HISS gives hexagonal Ti6NiAs2 (space group P-62m, no. 189) an average volume per atom of 15.2 Å3/atom.
r2SCAN+D3(BJ) gives triclinic C6H5FN2 (space group P-1, no. 2) (under an applied pressure of 4.5 GPa) an average volume per atom of 8.2 Å3/atom.
EAM (force field) predicts that CoAg (space group R-3m) (at 6 GPa) has an average volume per atom of 13.8 Å3/atom.
WC gives hexagonal Ba2PtNiSb2 (space group P-6m2, no. 187) an average volume per atom of 28.2 Å3/atom.
PET-OMAD-S (machine-learned potential) gives Y6AsBi3Sb2 (space group C2) an average volume per atom of 28.6 Å3/atom.
rev-vdW-DF2 gives tetragonal plumbic iodide (space group I-42m, no. 121) an average volume per atom of 45.0 Å3/atom.
BLYP predicts that monoclinic Mg2B3 (space group C2/m, no. 12) (remark: doubtful: the cell's symmetry or starting geometry may have kept it from a lower structure) has an average volume per atom of 14.1 Å3/atom.
MACE-MPA-0 (machine-learned potential) gives tetragonal Ti4Mn3Fe (space group I4/mmm, no. 139) (I4/mmm-type order, 42% pairs of dissimilar atoms) an average volume per atom of 13.1 Å3/atom.
MS-B86bl predicts that trigonal Ti3MoAl2 (space group P-3m1, no. 164) (under uniaxial strain of -0.75% in the [0001] direction) has an average volume per atom of 16.0 Å3/atom.
r2SCAN meta-GGA predicts that trigonal Sn9Si7 (space group P3m1, no. 156) has an average volume per atom of 28.1 Å3/atom.
GFN1-xTB (tight binding) gives tetragonal Pt8Al (space group I4/mmm, no. 139) (under uniaxial strain of -2% in the [001] direction) an average volume per atom of 16.4 Å3/atom.
MACE-MPA-0 (machine-learned potential) predicts that monoclinic caesium uranyl chloride (space group C2/m, no. 12) has an average volume per atom of 31.6 Å3/atom. In the lab, it shows a volume of 28.39 Å³/atom (20 K, diffraction).
DFT (PBEsol) gives monoclinic La4CoAg2 (space group C2/m, no. 12) (under an applied pressure of 8 GPa) an average volume per atom of 22.5 Å3/atom.
SevenNet-l3i5 (machine-learned potential) predicts that NiCo4Ge2 (space group R-3m) (-0.75% biaxial strain in the (0001) plane) has an average volume per atom of 12.3 Å3/atom.
MACE-MPA-0 (machine-learned potential) gives monoclinic LaY2Al3O9 (space group Cm, no. 8) an average volume per atom of 12.6 Å3/atom.
DFT (PBEsol) gives orthorhombic HfZrMoTiO8 (space group P222, no. 16) (under uniaxial strain of +0.8% in the [010] direction) an average volume per atom of 10.5 Å3/atom.
PET-MAD-S 1.6 (machine-learned potential) predicts that hexagonal TiNiGa (space group P-62m, no. 189) has an average volume per atom of 13.6 Å3/atom. Experimentally, it has a volume of 14.08 Å³/atom (diffraction).
r2SCAN meta-GGA gives monoclinic Cs2K2Zn4Sb3P (space group Cm, no. 8) (under uniaxial strain of +0.8% in the [001] direction) an average volume per atom of 32.1 Å3/atom.
MACE-MPA-0 (machine-learned potential) predicts that cubic potassium metatantalate (space group Pm-3m, no. 221) (+1% (110) biaxial strain) has an average volume per atom of 13.3 Å3/atom. In experiments on unstrained KTaO3 (Pm-3m), the volume is 12.69 Å³/atom (298 K, diffraction).
HSE06 hybrid DFT gives orthorhombic BeCd2SeTe2 (space group Imm2, no. 44) an average volume per atom of 28.2 Å3/atom.
DFT-LDA gives tetragonal Fe6InSb (space group P4/mmm, no. 123) (+2.4% (001) biaxial strain) an average volume per atom of 12.7 Å3/atom.
r2SCAN meta-GGA predicts that Sc2CuInO5 (space group P3m1) (at 3 GPa) has an average volume per atom of 11.9 Å3/atom.
PET-OMat-S (machine-learned potential) predicts that monoclinic CsRb3Cu2Sn2 (space group Pm, no. 6) has an average volume per atom of 41.3 Å3/atom.
PET-OMat-S (machine-learned potential) predicts that NbSn2 (space group Fddd) (-0.8% biaxial strain in the (001) plane) has an average volume per atom of 22.6 Å3/atom. As measured, unstrained NbSn2 (Fddd) has a volume of 22.19 Å³/atom (diffraction).
OFR2 gives G-phase MnAl12 (under an applied pressure of 20 GPa) an average volume per atom of 13.5 Å3/atom.
PET-OMat-S (machine-learned potential) predicts that orthorhombic HfTiCr4 (space group Pmma, no. 51) (under uniaxial strain of -1.5% in the [100] direction) has an average volume per atom of 14.1 Å3/atom.
r2SCAN meta-GGA gives monoclinic Mg3Y4Co2 (space group P2/m, no. 10) (under uniaxial strain of -1.5% in the [100] direction) an average volume per atom of 23.8 Å3/atom.
rVV10 gives triclinic C4H6N2O4 (space group P-1, no. 2) an average volume per atom of 8.8 Å3/atom. Measurements on C4H6N2O4 (P-1) find a volume of 9.08 Å³/atom (150 K, diffraction).
MACE-MPA-0 (machine-learned potential) predicts that TiV5 (space group Cmmm) has an average volume per atom of 13.9 Å3/atom.
DFT (PBEsol) gives wolfram an average volume per atom of 15.7 Å3/atom. In experiments on W (Im-3m), the volume is 15.85 Å³/atom (298 K, diffraction).
r2SCAN meta-GGA gives MgHfNi4 (space group F-43m) (-2.4% biaxial strain in the (001) plane) an average volume per atom of 12.6 Å3/atom.
r2SCAN+D3(BJ) predicts that C12H10Cl2CdN2O4 (space group P-1) has an average volume per atom of 10.9 Å3/atom.